Calculated properties

DFT-PBEsol predicts that PbGe2Te3 [P-3m1] (+1% (0001) biaxial strain) has an average volume per atom of 28.6 Å³/atom.
DFT-PBEsol gives molybdenum phosphide [Fm-3m] an average volume per atom of 14.7 Å³/atom. When MoP (P-6m2) is measured, the volume is 14.35 Å³/atom (diffraction).
r²SCAN+D3(BJ) gives SiPCl [P1] (-1.6% uniaxial deformation along [001]) an average volume per atom of 25.9 Å³/atom.
DFT-PBE predicts that WMoS6 [P4/mmm] has an average volume per atom of 25.7 Å³/atom.
DFT-PBEsol gives stannic oxide [P6_222] an average volume per atom of 22.5 Å³/atom. Experimentally, SnO2 (P42/mnm) has a volume of 11.91 Å³/atom (diffraction).
PET-MAD-S 1.6 (machine-learned potential) predicts that Ta3AlC2 MAX phase (+1% uniaxial deformation along [0001]) has an average volume per atom of 13.2 Å³/atom. Experiment gives unstrained Ta3AlC2 (P63/mmc) a volume of 13.32 Å³/atom (293 K, diffraction).
DFT (LDA) gives Pb4SSeTe2 [R3m] (+3% (0001) biaxial strain) an average volume per atom of 29.8 Å³/atom.
rev-vdW-DF2 predicts that CoCuTe3 [C2/m] (+2% (001) biaxial strain) has an average volume per atom of 22.4 Å³/atom.
DFT-PBE predicts that LiBiZr2O6 [P4/mmm] has an average volume per atom of 14.1 Å³/atom.
rSCAN gives rock-salt GeSe [Fm-3m] an average volume per atom of 22.1 Å³/atom. When GeSe (Pnma) is measured, the volume is 22.91 Å³/atom (diffraction).
rev-vdW-DF2 predicts that NbW2ReS8 [Pmm2] has an average volume per atom of 18.1 Å³/atom.
WC gives RhB [P63/mmc] an average volume per atom of 10.0 Å³/atom.
vdW-DF-C09 predicts that CdSiMoO6 [P312] has an average volume per atom of 11.2 Å³/atom.
DFT (LDA) predicts that NbMoS4 [R3m] (-0.8% uniaxial deformation along [1-100]) has an average volume per atom of 17.2 Å³/atom.
EAM (force field) gives ZrNi2 [Fd-3m] (at 3 GPa) an average volume per atom of 13.2 Å³/atom. As measured, ZrNi2 (Fd-3m) at ambient pressure has a volume of 13.84 Å³/atom (diffraction).
DFT-PBE gives VMoAs2 [P-6m2] an average volume per atom of 15.9 Å³/atom.
PET-OMat-S (machine-learned potential) predicts that HgZn3Se2Te2 [Pmm2] (-1% biaxial strain in the (001) plane) has an average volume per atom of 28.0 Å³/atom.
rigid-ion Morse (force field) gives Ba2ZrSnO6 [P4/mmm] (at a pressure of 10 GPa) an average volume per atom of 13.7 Å³/atom.
PBE+D3 gives metaarsenic acid [R-3] an average volume per atom of 8.9 Å³/atom.
PET-OMat-S (machine-learned potential) gives half-Heusler TaFeSb [F-43m] (+0.5% (001) biaxial strain) an average volume per atom of 17.7 Å³/atom.
SevenNet-0 (machine-learned potential) predicts that BaSrRu2O6 [Fm-3m] (-1% (111) biaxial strain) has an average volume per atom of 12.9 Å³/atom.
DFT-PBEsol gives Li2InPb [Fm-3m] (+3% biaxial strain in the (001) plane) an average volume per atom of 20.6 Å³/atom.
DFT-PBE gives rutile niobium dioxide an average volume per atom of 12.0 Å³/atom. In the lab, NbO2 (I41/a) shows a volume of 11.71 Å³/atom (diffraction).
DFT-PBEsol predicts that PbCdTe2 [R-3m] has an average volume per atom of 30.1 Å³/atom.